* Ge6SSe2Te3 (C2/m): PET-MAD-S 1.6 (machine-learned potential) volume per atom 24.1 Å3/atom
* Sr2SnI6 (strontium tin iodide) (R-3m): rev-vdW-DF2 volume per atom 43.7 Å3/atom
* Aurivillius-phase barium bismuth tantalate (I4/mmm): SevenNet-l3i5 (machine-learned potential) volume per atom 14.2 Å3/atom [measured: volume = 14.09 Å³/atom (diffraction)]
* Ag2GeS3 (Cmc2_1): DFT-PBEsol volume per atom 21.6 Å3/atom [measured: volume = 22.06 Å³/atom (diffraction)]
* intermetallic V3Fe2 (C2/m): DFT-r2SCAN volume per atom 11.8 Å3/atom
* Co4CuIn (F-43m), spins parallel: DFT-r2SCAN volume per atom 12.9 Å3/atom
* HAlTeO5 (C2/c): DFT-r2SCAN volume per atom 11.5 Å3/atom
* fcc platinum, -3.6% [001] uniaxial strain: DFT-PBEsol volume per atom 15.1 Å3/atom [measured: unstrained Pt (Fm-3m): volume = 15.08 Å³/atom (diffraction)]
* C20H8S2 (P21/c): PET-MAD-S 1.6+D3(BJ) (machine-learned potential) (remark: doubtful: it relaxed to a cell whose proportions differ from the given one's by over 8%) volume per atom 10.6 Å3/atom [measured: volume = 10.75 Å³/atom (173 K, diffraction)]
* TiSi3O8 (P2/m), biaxially strained by +0.5% in the (001) plane: DFT-PBEsol volume per atom 8.5 Å3/atom
* ScIn2Al2N5 (scandium indium aluminum nitride) (R3m), R3m-ordered, unlike-pair fraction 40%: DFT-PBEsol volume per atom 13.1 Å3/atom
* C6H2F4O2 (P2_1/c): r2SCAN+D3(BJ) volume per atom 10.4 Å3/atom
* Na2LaYS4 (sodium lanthanum yttrium sulfide) (I-4m2): DFT-PBEsol volume per atom 23.2 Å3/atom
* intermetallic NbIr2 (P6/mmm): DFT-PBEsol volume per atom 15.3 Å3/atom
* intermetallic Sc4RuCo (I422), 6 GPa: DFT-PBEsol volume per atom 17.6 Å3/atom
* TaTi3SiC2 (Cmcm): vdW-DF3-opt2 volume per atom 12.8 Å3/atom
* RhPdNi2Ge2 (rhodium palladium nickel germanide) (P4mm): MACE-MPA-0 (machine-learned potential) volume per atom 13.6 Å3/atom
* Y6In3O2 (I4/mmm): r2SCAN+D3(BJ)-ATM volume per atom 24.4 Å3/atom
* Mn4Fe2PbSi (manganese iron lead silicide) (P-4m2): SevenNet-l3i5 (machine-learned potential) (remark: doubtful: it relaxed to a cell whose proportions differ from the given one's by over 8%) volume per atom 13.0 Å3/atom
* AlIn3N3As (Pm): r2SCAN+rVV10 volume per atom 16.5 Å3/atom
* Zr2N2Te (P-3m1): MACE-MPA-0 (machine-learned potential) volume per atom 16.9 Å3/atom
* cubic LaCuO3, 16 GPa: DFT (LDA) volume per atom 10.3 Å3/atom [measured: LaCuO3 (P4/mmm) at ambient pressure: volume = 11.59 Å³/atom (diffraction)]
* Ta4WTe10 (tantalum tungsten telluride) (R3m): rVV10 volume per atom 27.8 Å3/atom
* intermetallic Cu5In2 (Cccm): DFT-r2SCAN volume per atom 14.5 Å3/atom
* Ag2CdSiSe2Te2 (Fmm2), biaxially strained by +2% in the (001) plane: PET-OMAD-S (machine-learned potential) volume per atom 28.1 Å3/atom
* intermetallic Zr12Cu3Ni (I4/mmm): r2SCAN+rVV10 volume per atom 19.9 Å3/atom
* LaAuO2 (lanthanum gold oxide) (Pnnm), biaxially strained by +1.5% in the (010) plane: AM05 volume per atom 17.0 Å3/atom
* Cs3ReH6 (cesium rhenium hydride) (Fm-3m): SCAN+rVV10 volume per atom 19.4 Å3/atom
* PtTeSe (P-3m1): rev-vdW-DF2 volume per atom 22.8 Å3/atom
* intermetallic Nb3Mo13 (Amm2): DFT-PBEsol volume per atom 15.7 Å3/atom
* Mo4Se3Te5 (Cm): r2SCAN+rVV10 volume per atom 24.0 Å3/atom
* palladium silicide (Pd2Si) (P-62m), -0.75% [11-20] uniaxial strain: SevenNet-0 (machine-learned potential) volume per atom 14.6 Å3/atom [measured: unstrained Pd2Si (P-62m): volume = 13.94 Å³/atom (diffraction)]